Computed values

* Cu2O (Pn-3m): WC hole effective mass (harmonic mean over directions) 0.356 m0, Hill-averaged shear modulus GH 2.08 GPa, Hill-averaged Young's modulus 6.21 GPa, C11 136.3 GPa, C12 128.7 GPa; vs experiment: hole mass 0.58 m_e (cyclotron resonance), shear modulus 10.35 GPa (cuprite), Young's modulus 30.12 GPa (cuprite), C11 121 GPa (cuprite, simple cubic, quoted earlier experiment), C12 105 GPa (cuprite, simple cubic, quoted earlier experiment)